As measured, MgTe (P63mc) has a volume of 33.00 Å³/atom (diffraction). According to PET-OMAD-S (machine-learned potential), MgTe (Fm-3m) has a mean atomic volume of 25.7 Å3/atom. According to PBEsol, ordered Y3Zn0.5Hg1.5In (I4mm, #107) has a computed band gap Eg of 0.00 eV. According to SG4, TiTaIr2 (Pm, #6) (using the ZrTaIr2 cell parameters) has a density of electronic states g(E) within roughly 0.2 eV on either side of the Fermi level of 0.735 states/eV per atom and a mean Fermi speed of 3.143 10⁵ m/s. According to PBEsol, NiZnTe (F-43m) has a mean atomic volume of 17.3 Å3/atom. According to PBEsol, MgSnP2 (I-42d, #122) (uniaxial strain ∥ [110]: +2.4%) has an E(ε) − E(0) of 2.850 meV atom⁻¹ and a uniaxial stress (tension positive) of 1.522 GPa. At the evGW0@r2SCAN level, GeZr2TiO8 (Cmm2, #35) shows a computed min. direct gap of 4.263 eV. According to HSE06, ordered Hg0.5Mg0.5Se0.75Te0.25 (P-4m2, #115) ((100)-plane biaxial strain: +0.8%) has a c-axis length of 12.23 Å, a ρ of 5.731 g/cm^3, a mean NN distance of 2.651 Å, a min. Hg–1NN distance of 2.694 Å, a distance from Hg to its farthest first-shell neighbor of 2.809 Å and a strain perpendicular to the (100) plane of -0.706 %. According to PET-OMAD-S+D3(BJ) (machine-learned potential), BaPb2V6O18 (C2, #5) (remark: without LO-TO splitting) has a highest Γ-point phonon frequency of 962 cm^-1.